Computed values

r2SCAN+rVV10 gives TaMoS2Se2 (P3m1) (remark: doubtful) a density of states N(E) averaged over approximately E$_F$ ± 0.4 eV of 0.340 states/eV per atom.
revTPSS gives rhombohedral Ca$_3$P$_2$O$_8$ (No. 166) a calculated VBM–CBM gap of 5.8 eV.
DFT-LDA gives a thin (10$\bar{1}$0)-oriented layer of tantalum mononitride (TaN) (around 7 angstroms thick, outermost tantalum swapped out for ruthenium) an average nearest-neighbor distance of 2.020 Å, a thickness between the outermost atoms of 5.398 Å and a distance from a substituent to the closest unsubstituted atom of the slab of 1.993 Å.
DFT-LDA gives substitutional fluorine on the oxygen site in a sheet of stannous oxide (SnO) (25% F doping) a density of states N(E) averaged over approximately E$_F$ ± 0.4 eV of 0.388 states/eV per atom.
In the lab, AuYGe (P63mc) shows a band gap of 0 eV (a metal, no gap). r2SCAN+rVV10 gives hexagonal AuYGe (No. 186) a calculated VBM–CBM gap of 0.0 eV.
r2SCAN meta-GGA predicts that AuCuF<sub>6</sub>Mg<sub>2</sub> (Fm-3m, No. 225) (remark: doubtful: the cell and its end members may not have kept one structure) has a mixing energy relative to MgAuF$_3$ and MgCuF$_3$ in the Pm$\bar{3}$m structure of 3.471 meV per atom.
PET-OMAD-S (machine-learned potential) predicts that a (001) slab of monoclinic TiGeSi (No. 15) (thickness t = 6.5 Å) has a surface formation energy of 1.8 J m-2.
Experimentally, MoSi2 (I4/mmm) has a work function of 4.73 eV. DFT-LDA predicts that a (110) slab of alpha-molybdenum disilicide (No. 139) (thickness t = 13.5 Å) has a work function of 4.4 eV.